We ran PBEsol on orthorhombic TiAu3 [#59] and found that its volume is 16 Å³ per atom.
When orthorhombic Ga4Al4P5As3 [#25] is calculated with PBEsol, the hole mass (harmonic mean over directions) is 0.235 m_e, the shear modulus (Hill average) is 46.04 GPa, the Young's modulus (Hill average) is 116.0 GPa, the median energy of the optical transitions is 4.278 eV and the Poisson's ratio (Hill average) is 0.259.
When tetragonal SrCuSeF [#129] (lattice parameters set to SrCuSF values) is calculated with HSEsol, the computed smallest direct gap is 2.954 eV. As measured, SrCuSeF (P4/nmm) has an optical gap of 2.8 eV (at an unstated temperature, by optical transmission, on a film).
We ran mBJ on trigonal Mg2Hg3ZnS6 [#156] (under 2 GPa pressure) and found that its computed smallest direct gap is 1.615 eV.